First-principles data

GGA-PBE gives a (112̄0) slab of InAuCuSb in P3m1 (6.5 Å film) a workfunction of 4.6 eV.

PET-OMAD-S (machine-learned potential) predicts that the (0001) surface of alpha-quartz SiO2 in P3121 (9.1 Å film) has a surface energy γ of 2.3 J m-2. As measured, SiO2 (quartz, P3121) has a mean surface energy of 0.78 J/m² (powder).

GGA-PBE predicts that a neutral vacancy on the Pt sublattice in PtHg₂GaPb₂ in R3̄m (24-atom cell) has a density of states within about 0.4 eV of the Fermi energy of 0.420 states/eV per atom.

GGA-PBE gives HfTiO₄ in I4₁/amd (remark: doubtful) a cell volume per atom of 12 Å3/atom.

GGA-PBEsol predicts that MnCoAl₂ in P4/mmm has a cell volume per atom of 12 Å3/atom.

GGA-PBE predicts that a neutral As antisite on the In site in In₄Sb₃As in P4̄3m (32-atom cell) (remark: doubtful) has a total spin magnetic moment of the cell of 0.239 μB and a largest local magnetic moment (spin contribution) of 0.030 μB.

PBE0@PBE predicts that BeCdSSe in R3m has a computed minimum direct band gap of 3.614 eV.

PBE+D3(BJ) gives a neutral monovacancy in Al (27-atom cell, from the pure elements) (remark: doubtful: it includes the strain energy of another functional's geometry) a formation enthalpy of 0.9 eV. Measurements on Al (Fm-3m) find a vacancy formation energy of 0.66 eV (by positron annihilation).

PET-MAD-S 1.6 (machine-learned potential) gives the (100) surface of YVO4 in I41/amd (10.7 Å film) a surface energy γ of 0.6 J m-2.

GGA-PBEsol predicts that the (010) surface of SnGe5 in Imm2 (12.4 Å film, hydrogen-capped) has an electron affinity of 3.9 eV.

MACE-MPA-0 (machine-learned potential) predicts that the (010) surface of InGa3AsPSb2 in Cm (10.5 Å film) has a surface energy γ of 0.4 J m-2.

r²SCAN predicts that a neutral Pb-on-Hf antisite in Hf2ZrMoPb2 in C2/m (36-atom cell, from the pure elements) has a formation enthalpy of 1.9 eV.

GFN1-xTB (tight binding) gives Bi substituting for Ge (next to 3 Ge and 1 Si) in Ge7Si5 in P1 (1 in 21) a computed width of the largest electronic gap close to E_F of 0.316 eV and a computed occupied-unoccupied gap of 0.000 eV.

SCAN predicts that a (0001) slab of β-Ge₃N₄ in P6₃/m (7.7 Å film) (remark: doubtful: it includes the strain energy of another functional's geometry) has a surface energy γ of 2.3 J m-2.

optB88-vdW predicts that a (100) slab of beta-SrSi₂ (8.8 Å film) (remark: doubtful) has a density of states within about 0.2 eV of the Fermi energy of 0.460 states/eV per atom.

RPBE predicts that a (001) slab of CoNi₂Si₆ in Immm (22.6 Å film) has a workfunction of 4.6 eV.

PBE+D3(BJ) gives a 2D sheet of TiS₃ in P2₁/m (2 layers) an electron affinity of 5.1 eV.

MS2 gives the (110) surface of Ga2PSb in Pmn21 (10.7 Å film) an IP of 5.0 eV.

PET-OMAD-S+D3(BJ) (machine-learned potential) gives SnSiO4 in Cmmm a cell volume per atom of 10 Å3/atom.

GFN1-xTB (tight binding) predicts that Ga₄As₃P in P4̄3m has a cell volume per atom of 24 Å3/atom.

GGA-PBE gives a 2D sheet of WMoO₄ an electron affinity of 5.3 eV.

DFT-LDA predicts that a 2D sheet of Sb₄Se₃Te₃ in Pm (2 layers) (remark: doubtful: the k-points may have missed a band edge, or a crossing of bands) has an electron affinity of 4.1 eV.

PBE+D3(BJ) predicts that a neutral vacancy on the S sublattice (site 2 of 3) in Hf₂TiS₆ in P3̄m1 (36-atom cell) has a total spin magnetic moment of the cell of 1.973 μB and a largest local magnetic moment (spin contribution) of 0.505 μB.

RPBE predicts that a (100) slab of TiSe in Pnma (16.0 Å film) (remark: doubtful: it includes the strain energy of another functional's geometry) has a surface energy γ of 1.2 J m-2.